HSE06 gives cubic K3SbTe4 (No. 217) a calculated band gap of 0.9 eV. HISS gives tetragonal Ti2SiGeO8 (No. 119) a calculated band gap of 5.3 eV. HISS predicts that Mg2Cd2Se2TeS (P1) has a calculated band gap of 2.8 eV. r²SCAN0+SOC gives tetragonal Ba2TlSbO6 (No. 87) a calculated band gap of 2.5 eV. WC predicts that trigonal Ta2Nb2CN (No. 164) has a calculated band gap of 0.0 eV. PBEsol predicts that monoclinic CdZn3W4O16 (No. 3) (+2% biaxial strain in the (100) plane) has a calculated band gap of 2.8 eV. DD-r²SCANH+SOC predicts that BeMg3SeTeS2 (Cm) (-0.8% uniaxial strain along [010]) has a calculated band gap of 4.1 eV. PBEsol+DMFT predicts that tetragonal PbVO2H (No. 123) (on the lattice of BaVO2H) has a calculated band gap of 0.0 eV. LAK predicts that Rh2PdAl3 (P4/mmm) has a calculated band gap of 0.0 eV. r2SCAN predicts that orthorhombic Mo2PtAg (No. 25) has a calculated band gap of 0.0 eV. HSE06 predicts that tetragonal TiMoCu2Ge4 (No. 99) has a calculated band gap of 0.0 eV. When CuSbS2 (Pnma) is measured, the band gap is 1.5 eV (approximate). LDA predicts that chalcostibite copper antimony disulfide has a calculated band gap of 0.7 eV. rVV10 gives InSbTe2Se (P21/m) a calculated band gap of 0.0 eV. HSE06 gives Cd3PbSTe3 (P3m1) a calculated band gap of 1.2 eV. HSE06 gives orthorhombic zirconium molybdate (No. 31) a calculated band gap of 4.6 eV. LDA gives trigonal WMo3Se4Te4 (No. 156) (+2.25% shear strain between [1-100] and [11-20]) a calculated band gap of 0.3 eV. r²SCAN+SOC predicts that tetragonal Al2SbAs (No. 123) (+2.4% uniaxial strain along [110]) has a calculated band gap of 0.0 eV. r2SCAN gives tetragonal Al5P2As3 (No. 119) (+2% biaxial strain in the (110) plane) a calculated band gap of 1.6 eV. When WB2 (P63/mmc) is measured, the band gap is 0 eV (metallic, no gap). optB86b-vdW gives AlB2-type tungsten diboride a calculated band gap of 0.0 eV. Measurements on unstrained CuInS2 (chalcopyrite, I-42d) find a band gap of 1.53 eV. HISS gives CuAu-ordered copper indium sulfide (+1% biaxial strain in the (001) plane, other dimensions held) a calculated band gap of 1.7 eV. HSEsol+SOC gives rhombohedral Mg4LiAg2 (No. 166) a calculated band gap of 0.0 eV. B3LYP predicts that monoclinic Be4Si3CN8 (No. 5) (-3.6% uniaxial strain along [001]) has a calculated band gap of 5.6 eV. Experiment gives BaHfN2 (P4/nmm) a band gap of 2.17 eV (polycrystal, optical absorption edge). TPSS gives BaHfN2 (P4/nmm) a calculated band gap of 1.3 eV. AK13 predicts that rhombohedral Na2MgHgF6 (No. 146) (-1% uniaxial strain along [1-100]) has a calculated band gap of 4.4 eV. HISS gives orthorhombic Mo2RhCu (No. 47) a calculated band gap of 0.0 eV. HSE12 gives monoclinic TiTa2C3 (No. 12) a calculated band gap of 0.0 eV. r2SCAN gives monoclinic MgSbTe2Br (No. 12) (on the lattice of MgSbSe2Br) a calculated band gap of 1.2 eV. HSE06 gives Ag2CdGeS3Se (Cm) a calculated band gap of 1.4 eV. HSE06 predicts that rhombohedral LaTlSe2 (No. 166) has a calculated band gap of 2.2 eV. PBEsol+DMFT gives CuBr3 (C2/m) a calculated band gap of 0.0 eV. rSCAN predicts that rhombohedral ScInN2 (No. 166) has a calculated band gap of 2.2 eV. r²SCAN-L predicts that orthorhombic CsLaCdTe3 (No. 63) has a calculated band gap of 2.0 eV.